compound & space group & case & theory & mean atomic volume [Å³ per atom] & experimental value \\
\hline
VPd2Au & P4/mmm & - & HISS+SOC & 15.1 & - \\
In$_{2}$Br$_{4}$ICl & Cm & - & r²SCAN+D3(BJ) & 32.1 & - \\
Ti & P6/mmm & - & SCAN & 16.9 & Ti (P63/mmc): volume = 17.64 Å³/atom (diffraction) \\
InAl$_{5}$As$_{6}$ & P$\bar{3}$1m & uniaxial strain ∥ [1$\bar{1}$00]: -1% & PET-OMat-S (machine-learned potential) & 19.6 & - \\
GaInSc$_{2}$N$_{4}$ & P2/m & ε$_{biax}$ = +2.4% in the (001) plane & PET-OMAD-S+D3(BJ) (machine-learned potential) & 11.2 & - \\
SiSn & Fmmm & -0.8% biaxial strain in the (010) plane & PBEsol & 27.9 & - \\
AgCuB$_{2}$S$_{4}$ & I$\bar{4}$ & - & PET-MAD-S 1.6+D3(BJ) (machine-learned potential) & 14.9 & - \\
CuPd$_{2}$Fe & P4/mmm & uniaxial strain ∥ [001]: -0.75% & r2SCAN & 13.5 & - \\